Simulation summary

According to HSE06+D3(BJ), a platinum dopant on a selenium site (site 1 of 3) in HfSe3 (P2_1/m, monoclinic) (substituted fraction x = 1/24) has a calculated widest gap near the Fermi level of 0.732 eV and a calculated gap between filled and empty levels of 0.732 eV. Experimentally, undoped HfSe3 (P21/m) has a band gap of 1.02 eV.
At the r2SCAN+D3(BJ)-ATM level, a neutral calcium monovacancy in MgCa4 (I4/m, tetragonal) (25-atom host supercell) shows a density of states within about 0.4 eV of the Fermi level of 1.045 states/eV per atom.
According to PBEsol+DMFT, Fe5As (Cmmm, orthorhombic) has a largest lasting moment of a d shell in the paramagnet of 2.043 μB and a largest instantaneous moment of a d shell of 2.443 μB.
According to PBEsol, a (110) film of Y4AgAl3 (about 10 Å thick, with In for the outermost Al) has a work function of 3.49 eV.
According to r2SCAN, the (101) surface of Cr8Mo (I4/mmm, tetragonal) (film thickness 8.1 Å) has a surface energy of 3.67 J/m².
According to BEEF-vdW, a germanium dopant on an indium site in Bi2Te3-type In2Te3 (substituted fraction x = 1/14) has a density of states within about 0.4 eV of the Fermi level of 0.387 states/eV per atom.
According to HSE06, the (11-20) surface of HgZn2Se2Te (P3m1) (6.3 Å film) has a mean distance to the nearest neighbour of 2.484 Å, a distance between the film's outermost nuclei of 4.726 Å and a shortest distance between two atoms of 2.393 Å.
According to PET-OMat-S (machine-learned potential), Zn2Cd3MgTe5S (Cm, monoclinic) has an energy of formation of -0.53 eV per atom.
At the rev-vdW-DF2 level, the (11-20) surface of HgCaBr2 (R-3m, rhombohedral) (film thickness 18.7 Å) (remark: doubtful: it includes the strain energy of another functional's geometry) shows a surface energy of 0.36 J/m².
According to PBEsol, the (010) surface of Ga3P2As (Cc) (17.5 Å film) has a surface energy of 0.80 J/m².
According to rev-vdW-DF2, Pt2TaS5Te (Cm, monoclinic) has a volume of 20.6 Å³ per atom.
At the PBEsol level, Fe substituting for Pt (5-fold site) in Sr3Pt4Ga7 (P-1) (1 in 8) shows a substitution energy of 2.47 eV.
At the PBEsol level, S substituting for Te in Zr3Te (P4/mmm) (1 in 8) shows a density of states within about 0.4 eV of the Fermi level of 0.909 states/eV per atom.
At the LDA level, PdV (P4/nmm, tetragonal) (remark: doubtful: it includes the strain energy of another functional's geometry) shows an energy of formation of -0.18 eV per atom.
According to HSE06, a neutral oxygen monovacancy (next to 2 Pt and 1 Sn) in a sheet of PtSnO4 (36-atom host supercell) (remark: doubtful) has an ionization potential of 7.90 eV.
According to r2SCAN, a neutral zirconium monovacancy (site 2 of 2) in Zr3MgN (Pmmm, orthorhombic) (relative to the pure elements, supercell of 30 atoms) has a defect formation energy of 2.75 eV.